DFT results

ScRuGa2 intermetallic in P21/m | DFT-r2SCAN | cell volume per atom 16.4 A^3/atom
Nd2O2(O2) in C2/m | DFT-r2SCAN | cell volume per atom 14.6 A^3/atom
SnAs3 (tin arsenide) in R-3m | r2SCAN+rVV10 | cell volume per atom 23.8 A^3/atom
Ho6WO12 (holmium tungsten oxide) in R-3 | DFT-r2SCAN | cell volume per atom 13.2 A^3/atom [measured: volume = 13.48 Å³/atom (diffraction)]
Mn8Si2B3 in Pmmn | DFT-r2SCAN | cell volume per atom 10.8 A^3/atom
Dy2InTe (dysprosium indium telluride) in Cmcm | r2SCAN+rVV10 | cell volume per atom 27.9 A^3/atom
CaLaGe2 (calcium lanthanum germanide) in Amm2 | DFT-r2SCAN | cell volume per atom 25.8 A^3/atom
CdAlSbSe in Pmn21 | DFT-r2SCAN | cell volume per atom 28.9 A^3/atom
CaMg31Ge16 (calcium magnesium germanide) in I-43m | B3LYP | cell volume per atom 22.3 A^3/atom
Y16CuW7O48 (yttrium copper tungsten oxide) in P1 | DFT-r2SCAN | cell volume per atom 12.9 A^3/atom
Lu4GeSe3 in I4/mmm | DFT-r2SCAN | cell volume per atom 22.6 A^3/atom
Sc4Zr2Co2N (scandium zirconium cobalt nitride) in C2/m | DFT-r2SCAN | cell volume per atom 17.8 A^3/atom
Zr3Ga intermetallic in Pm-3m | DFT-PBEsol | cell volume per atom 19.8 A^3/atom
MnFeB (manganese iron boride) in Fmmm | revTPSS | cell volume per atom 8.7 A^3/atom
In3AlN4 (indium aluminum nitride) in Cm | r2SCAN+rVV10 | cell volume per atom 14.1 A^3/atom
MoO(PO4) in P4/n | r2SCAN+U+rVV10 | cell volume per atom 11.4 A^3/atom [measured: MoO(PO4) (Cc): volume = 12.23 Å³/atom (300 K, diffraction)]
Ca2Au2Bi intermetallic in P4/mbm | r2SCAN+rVV10 | cell volume per atom 24.6 A^3/atom
Cd2Si2As3P in C2 | DFT-HSE06 | cell volume per atom 23.2 A^3/atom
RhSnS (rhodium tin sulfide) in P21/c | DFT-r2SCAN | cell volume per atom 18.7 A^3/atom
YCo3 in Cmcm | DFT-r2SCAN | cell volume per atom 14.7 A^3/atom [measured: YCo3 (R-3m): volume = 14.79 Å³/atom (diffraction)]
Cu6Cd3SnGe2S12 in I-42m | DFT-r2SCAN | cell volume per atom 20.2 A^3/atom
V2O3(SeO4)2 in C2/c | DFT-HSE06 | cell volume per atom 13.7 A^3/atom
KCuO (potassium copper oxide) in I4/mmm | r2SCAN+rVV10 | cell volume per atom 19.1 A^3/atom [measured: volume = 19.82 Å³/atom (diffraction)]
B20 PdGa | DFT-r2SCAN | cell volume per atom 14.8 A^3/atom [measured: volume = 14.68 Å³/atom (295 K, diffraction)]